| formula | symmetry | case | method | result | experiment |
|---|---|---|---|---|---|
| SnGeSi₂ | I4̄2d | (100)-oriented surface | DFT (r2SCAN) | ionization energy 4.76 eV | - |
| TaVO₅ | P4/n | - | r2SCAN+U+rVV10 | shear modulus 59 GPa; elastic modulus 134 GPa | - |
| Pt₃Pb₃Bi₄ | P4/m | (112)-oriented surface | DFT (r2SCAN) | surface formation energy 0.46 J/m² | - |
| BaTi2O5 | C2 | (201) surface | DFT (r2SCAN) | surface formation energy 1.03 J/m² | - |
| rhombohedral LaGaO3 | R-3c | - | hybrid DFT (HSE06) | calculated bandgap energy 5.47 eV | LaGaO3 (Pnma): band gap 4.4 eV |
| YbAl2GeTe5 | R3m | - | r2SCAN+D4 | barrier height for layer gliding 1.44 meV Å⁻²; interlayer slip barrier (harder-to-shear interface if there are two) 1.44 meV Å⁻² | - |
| AuAlS₂ | P6₃/mmc | - | B3LYP | net magnetic moment μ 0.00 μB/atom | - |
| YPd4AgHg | Cmmm | (010) surface | DFT (r2SCAN) | surface formation energy 0.78 J/m² | - |